rhombohedral AlLaS3 in R-3c, no. 167, +3% [1-100] uniaxial strain / r²SCAN / mean atomic volume 21 Å^3/atom
trigonal In2Pd2AgAu in P3m1, no. 156 / GGA-PBEsol / mean atomic volume 17 Å^3/atom
orthorhombic AlSn5Co6 in Cmmm, no. 65, moments aligned ferromagnetically / r²SCAN / mean atomic volume 15 Å^3/atom
wurtzite-stannite HgCu2GeS4 in Pmn2_1, no. 31, ε_biax = +1.5% in the (010) plane / GGA-PBEsol / mean atomic volume 20 Å^3/atom [observed: unstrained HgCu2GeS4 (I-42m): volume = 19.84 Å³/atom (diffraction)]
orthorhombic Al5GaAs6 in Pmm2, no. 25, ε_biax = +2.4% in the (001) plane / PET-OMAD-S (machine-learned potential) / mean atomic volume 23 Å^3/atom
In4AsPSb2 in I-4 / HSE / mean atomic volume 31 Å^3/atom
zircon-type lutetium orthophosphate in I4_1/amd, no. 141 / r²SCAN / mean atomic volume 11 Å^3/atom [observed: volume = 11.44 Å³/atom (298 K, diffraction)]
orthorhombic Mo5Al in Cmmm, no. 65, ε_biax = +1.5% in the (010) plane / PET-OMat-S (machine-learned potential) / mean atomic volume 16 Å^3/atom
orthorhombic Cr2VTiN4 in Pmmm, no. 47 / MACE-MPA-0 (machine-learned potential) / mean atomic volume 9 Å^3/atom
gamma-magnesium orthogermanate / TPSS / mean atomic volume 10 Å^3/atom [observed: volume = 10.01 Å³/atom (diffraction)]
rhombohedral PtCdLa2O6 in R-3, no. 148 / HSE / mean atomic volume 14 Å^3/atom
orthorhombic Cu2GeO3 in Imm2, no. 44 / MACE-MPA-0 (machine-learned potential) / mean atomic volume 12 Å^3/atom
Fe5Si in P-3m1 / r²SCAN / mean atomic volume 11 Å^3/atom
monoclinic Zn4HgSeTe4 in Cm, no. 8, P = 4.5 GPa / GGA-PBEsol / mean atomic volume 26 Å^3/atom
tetragonal AlLu4Mg3 in P4/mmm, no. 123 / GGA-PBEsol / mean atomic volume 24 Å^3/atom
rutile ruthenium oxide, ε_biax = +1% in the (110) plane / r²SCAN / mean atomic volume 11 Å^3/atom [observed: unstrained RuO2 (P42/mnm): volume = 10.45 Å³/atom (diffraction)]
monoclinic C4H2N4S4 in C2/c, no. 15, P = 1.5 GPa / PET-OMat-S+D3(BJ) (machine-learned potential) / mean atomic volume 13 Å^3/atom [observed: C4H2N4S4 (C2/c) at ambient pressure: volume = 15.05 Å³/atom (291 K, diffraction)]
tetragonal TiTa3O8 in I-42m, no. 121 / r²SCAN / mean atomic volume 11 Å^3/atom
trigonal InGeP in P3m1, no. 156, ε_biax = -1.5% in the (0001) plane / SG4 / mean atomic volume 24 Å^3/atom
tetragonal NiTi2 in I4/mcm, no. 140 / PET-OMat-S (machine-learned potential) / mean atomic volume 15 Å^3/atom [observed: NiTi2 (Fd-3m): volume = 15.11 Å³/atom (diffraction)]
W2Ru4IrPt in C2, C2 order / r²SCAN / mean atomic volume 14 Å^3/atom
trigonal Sn2W2S5Se3 in P3m1, no. 156 / r²SCAN+rVV10 / mean atomic volume 22 Å^3/atom
cubic SnTi3 in Pm-3m, no. 221, ε_biax = -2.4% in the (110) plane / HSE / mean atomic volume 17 Å^3/atom
V6NO in R-3 / r²SCAN / mean atomic volume 11 Å^3/atom